1. N4 Ti1 V1 Zr1 (Cmc21): PET-OMat-S (machine-learned potential) volume 10 Å³/atom
2. Hf2 Pt1 W1 (Cmmm): HSEsol volume 18 Å³/atom
3. Ga2 V3 (P4/mbm): PBEsol volume 14 Å³/atom
4. wurtzite zinc oxide (P63mc): WC volume 12 Å³/atom; vs measured: volume = 11.80 Å³/atom (diffraction)